β-Si3N4 [P63/m], -2.25% uniaxial strain along [11-20] by r2SCAN => static permittivity 7.7; vs expt.: unstrained Si3N4 (P63/m): static permittivity 7.9 (ceramic, hot-pressed, at 10 GHz)
La6MoO12 [R-3] by r2SCAN => static permittivity 31.5
Na2CdSnBr6 [R3] by PBEsol => static permittivity 14.0
Li₂MgGeS₄ [I4̄] by r2SCAN => static permittivity 6.6
Li2CaOSe [P4/mmm] by PBEsol => static permittivity 34.8
NaLiO₂ [P6₃/mmc] by PBEsol => static permittivity 6.5
La₂ZnPtO₆ [R3̄] by PBEsol => static permittivity 30.2
rhombohedral cadmium metastannate, +1.2% equibiaxial strain in (101̄0) by r2SCAN => static permittivity 12.0
Sc4SnO8 [C2/m], on the lattice of Ga4SnO8 by PBEsol => static permittivity 14.1
ScAsO₄ (scandium orthoarsenate) [P2/c] by r2SCAN => static permittivity 18.3
RbBr (rubidium bromide) [P6₃/mmc] by PBEsol => static permittivity 5.3; vs expt.: RbBr (Fm-3m): static permittivity 5 (at 2 MHz)
K₃AlP₂ [Ibam], +1.6% equibiaxial strain in (001) by r2SCAN (remark: doubtful) => static permittivity 10.3
Na4Be4As3P [I4mm] by r²SCAN+D3(BJ)-ATM => static permittivity 12.1
Mg₃Te₂Se [Immm] by r2SCAN (remark: doubtful) => static permittivity 37.3
B-divanadium pentoxide [C2/c], +3% [001]/[010] shear strain by PBEsol => static permittivity 75.1; vs expt.: unstrained V2O5 (Pmmn): static permittivity 13.84
AgCNS [C2/c] by r2SCAN (remark: doubtful: it relaxed to a cell whose proportions differ from the given one's by over 8%) => static permittivity 10.9
MgZn₄Te₅ [I4̄m2] by PBEsol => static permittivity 10.8
BeO (beryllium monoxide) [I4/m] by r²SCAN+D3(BJ) => static permittivity 6.0; vs expt.: BeO (P63mc): static permittivity 6.6
In₂Al₅P₃As₄ [R3m], uniaxial strain ε = -1.5% along [0001] by r2SCAN => static permittivity 10.7
CsNaOsO₄ [I4̄], -1% equibiaxial strain in (100) by PBEsol (remark: doubtful) => static permittivity 4.8
Cs₂PtF₂Br₂ [Pmm2] by PBEsol => static permittivity 6.4
NaLiTa₂S₄ [P3̄m1] by PBEsol => static permittivity 13.2
RbKMgH₄ [I4mm], external pressure of 5 GPa by PBEsol+D4 => static permittivity 6.6
Al₂Si₂O₇ [C2/m] by r2SCAN => static permittivity 12.2
PbZn₃TeSe₃ [Pm] by PBEsol => static permittivity 13.6
CsKRb₃F₅ [Cm] by r2SCAN => static permittivity 6.7
CaSb2O6 [C2/m] by r2SCAN => static permittivity 9.7
Fr2AgBiBr6 [Fm-3m] by PBEsol => static permittivity 13.6
Rb2Na3LiH6 [C2] by PBEsol => static permittivity 11.0
Mg₃CdO₄ [Cmmm] by SG4 => static permittivity 14.2
2H-copper aluminum dioxide, -3.6% (112̄0) biaxial strain, out-of-plane dimension fixed by r2SCAN => static permittivity 8.9; vs expt.: unstrained CuAlO2 (R-3m): static permittivity 5.5 (single crystal, along c, polarized infrared reflectance)
ZnN₆ [C2], -2.4% equibiaxial strain in (001) by r2SCAN => static permittivity 5.4